Computed values

When AgF (Fm-3m) is measured, the volume is 14.89 Å³/atom (diffraction). With optB88-vdW, we obtain for rock-salt AgF [Fm-3m] a volume of 15.4 A^3/atom.
With r2SCAN, we obtain for Y2Si3Ge3 [C2/m] a volume of 19.8 A^3/atom.
Calculations on Zn5CdSe4S2 [P31m, trigonal] with Stillinger-Weber (force field) yield a volume of 22.6 A^3/atom.
With r2SCAN, we obtain for the Cu-In-Sn compound Cu6InSn [P-6m2, hexagonal] a volume of 13.9 A^3/atom.
Calculations on Ti6Bi2P [P-62m] with r²SCAN+D3(BJ) yield a volume of 17.8 A^3/atom.
With r2SCAN, we obtain for AgSrBaB2S6 [Cm, monoclinic] a volume of 22.5 A^3/atom.
Calculations on Cd4ZnHgS6 [Cm] with optB88-vdW yield a volume of 25.1 A^3/atom.
With MACE-MPA-0 (machine-learned potential), we obtain for the calcium lanthanum oxide CaLa2O2 [I4/mmm, tetragonal] (remark: doubtful: it relaxed to a cell whose proportions differ from the given one's by over 8%) a volume of 28.9 A^3/atom.
Calculations on GaAl3In6P4As6 [Pm, monoclinic] with r2SCAN yield a volume of 25.1 A^3/atom.
With PBEsol, we obtain for Bi2SOTe [I-4m2] a volume of 23.3 A^3/atom.
With r2SCAN, we obtain for VWMoPd [I4mm] a volume of 14.9 A^3/atom.
Calculations on CsClF6 [R-3, rhombohedral] with HSE06 yield a volume of 18.6 A^3/atom.
With PBEsol, we obtain for Ga6P5As [C2, monoclinic] a volume of 20.5 A^3/atom.
With PBEsol, we obtain for CuGe2P3 [Cc] a volume of 19.0 A^3/atom.
With r2SCAN, we obtain for La3ZnIn2 [P-3m1] a volume of 29.8 A^3/atom.
Calculations on B2Al8P2Sb7As [Pm, monoclinic] with r2SCAN yield a volume of 24.7 A^3/atom.
Calculations on La2Rh2Bi [P4/mbm] with PET-OMAD-S (machine-learned potential) yield a volume of 23.1 A^3/atom.
With PBEsol, we obtain for the Pt-Al compound Pt5Al [Cmmm, orthorhombic] a volume of 14.7 A^3/atom.
Calculations on Al2Tl2Li4SeS7 [P1, triclinic] with SevenNet-0 (machine-learned potential) yield a volume of 22.9 A^3/atom.
Measurements on ZnCu2SiS4 (Pmn21) find a volume of 18.26 Å³/atom (296 K, diffraction). Calculations on ZnCu2SiS4 [Fmm2, orthorhombic] with PBEsol yield a volume of 17.7 A^3/atom.
Calculations on the Ti-Co-Pt-Al compound TiCoPt2Al2 [Pm, monoclinic] with PBEsol yield a volume of 13.8 A^3/atom.
Calculations on Y2RhSi2 [C2/m] with r2SCAN yield a volume of 19.7 A^3/atom.
Calculations on the Cu-Ru-Pt-Zn compound CuRu2PtZn [C2/c, monoclinic] with PBEsol yield a volume of 13.4 A^3/atom.
With PBEsol, we obtain for the Re-Ru compound Re3Ru [Imm2, orthorhombic] a volume of 14.2 A^3/atom.
Calculations on Ag3Sc2AlO6 [C2/m] with LDA yield a volume of 12.3 A^3/atom.
With PET-OMAD-S (machine-learned potential), we obtain for the barium tin telluride Ba2SnTe3 [C2/c, monoclinic] a volume of 39.0 A^3/atom.
As measured, SnSe (Fm-3m) has a volume of 27.27 Å³/atom (diffraction). Calculations on alpha-SnSe [Pnma] with rev-vdW-DF2 yield a volume of 27.4 A^3/atom.
Calculations on AlGa2InIrCa [Pmma, orthorhombic] with PBEsol yield a volume of 19.0 A^3/atom.
With MACE-MPA-0 (machine-learned potential), we obtain for BaSrMgS2I2 [I4mm] a volume of 31.3 A^3/atom.
Calculations on the Sc-Ni-Cu compound Sc3Ni2Cu3 [P-62m, hexagonal] with r2SCAN yield a volume of 15.6 A^3/atom.
Calculations on Mn2LaGeSi [I4mm, tetragonal] with SevenNet-0 (machine-learned potential) yield a volume of 17.7 A^3/atom.
With PBEsol, we obtain for Ba2SbAs [Cm, monoclinic] a volume of 35.2 A^3/atom.